(10-10)-oriented Au1 Pt1 surface (R-3m), 4.1 Å thick film | GGA-PBE | surface energy per unit area: 1.22 J/m2
(010)-oriented pyrite-type PdSe2 surface, 12.5 Å thick film | GGA-PBEsol | average distance from each atom to its closest neighbor: 2.461 Å | slab thickness d between the centres of the outermost atoms: 10.85 Å | shortest interatomic distance d_min: 2.402 Å
Bi1 Ge2 Sb1 Te5 (R3m), neutral Ge monovacancy (V_Ge) (site 2 of 2), 36-atom cell, μi = μi(pure element) | rVV10 | formation enthalpy: 0.86 eV
(001)-oriented Br1 S1 W1 surface (F-43m), 15.1 Å thick film | LDA | E_vac − E_VBM: 4.85 eV
ordered Ba0.5Sr0.5Si2 (C2221) | PET-MAD-S 1.6 (machine-learned potential) | formation enthalpy: -0.43 eV per atom
AlBNP (P-6m2), Ti substituting for Al, under +1.5% of biaxial strain in the (0001) plane (on the ordered crystal's own axes), 12.5% Ti | r²SCAN (remark: doubtful: the moment doesn't fit the electron count, so bands are partly filled on this k-mesh) | net μ_spin per cell: 0.574 μ_B | maximum atom-resolved spin moment: 0.053 μ_B
(110)-oriented rock-salt YN surface, 5.2 Å thick film | LDA (remark: doubtful: it includes the strain energy of another functional's geometry) | surface energy per unit area: 2.89 J/m2
BAlN2 (P3m1), (11-20) surface, 8.6 Å film | HSE | calculated lowest direct bandgap: 3.806 eV
(11-20)-oriented N2 Sr1 Zn2 surface (P-3m1), 3.6 Å thick film | LDA | calculated lowest direct bandgap: 0.455 eV; vs experimental value: bulk N2 Sr1 Zn2 (P-3m1): band gap = 1.6 eV (powder)
(110)-oriented thortveitite-type Cd2As2O7 surface, 11.1 Å thick film | GGA-PBE | average distance from each atom to its closest neighbor: 1.818 Å | slab thickness d between the centres of the outermost atoms: 10.14 Å | shortest interatomic distance d_min: 1.705 Å
C3 Ge1 (P-4m2), neutral F in an interstitial position (F_i), 32-site supercell | GGA-PBE | maximum host-atom displacement: 1.757 Å
BaCr2As2 (I4/mmm), (101) surface, 3.9 Å film | PET-OMat-S (machine-learned potential) (remark: not the ground state) | surface energy per unit area: 0.86 J/m2
ordered Ba0.25Sr0.75 (Fm-3m) | GGA-PBE | theoretical density: 2.952 g/cc | average distance from each atom to its closest neighbor: 4.181 Å | a-axis lattice constant: 9.656 Å | mean bond length at the Sr site for 8-fold coordination: 4.181 Å | mean bond length at the Ba site for 8-fold coordination: 4.181 Å
Si1 Ti1 (Cmmm), neutral Ti monovacancy (V_Ti), Ti-rich limit, 32-atom supercell | r²SCAN | formation enthalpy: 1.65 eV
K2HgO2 (I4/mmm), (100) surface, 5.8 Å film | revPBE+D3(BJ) | CBM depth below vacuum: 2.37 eV
Na3Ag2F5 (Immm) | GGA-PBE | a-axis lattice constant: 3.378 Å | lattice constant b: 4.851 Å | c lattice constant: 17.43 Å
(100)-oriented Ag2 Al1 In1 Se4 surface (I-4), 12.0 Å thick film | HSE06@PBE | CBM depth below vacuum: 5.11 eV
In2Al2N3As (Cm), (010) surface, 7.0 Å film | GGA-PBEsol | average distance from each atom to its closest neighbor: 1.987 Å | slab thickness d between the centres of the outermost atoms: 6.923 Å | shortest interatomic distance d_min: 1.789 Å
Fe2PtNi (Pmmm) | WC | calculated band gap Eg: 0.00 eV
Sn2S3Se (P21/m), sheet, 2 layers | LDA | calculated lowest direct bandgap: 0.909 eV
zinc-blende Si0.5Ge0.5, neutral F in an interstitial position (F_i), 32-site supercell | r²SCAN | maximum host-atom displacement: 0.838 Å
Ge1 Sb2 Se4 (R3m), atomically thin sheet, 1-layer | r²SCAN+rVV10 (remark: doubtful) | E_vac − E_VBM: 5.82 eV
(11-20)-oriented C1 Ge3 surface (P-6m2), 7.3 Å thick film | GGA-PBE | surface energy per unit area: -0.06 J/m2
Bi1 Sb1 Se1 Te2 (R3m), atomically thin sheet, 1-layer | optB88-vdW | calculated lowest direct bandgap: 0.991 eV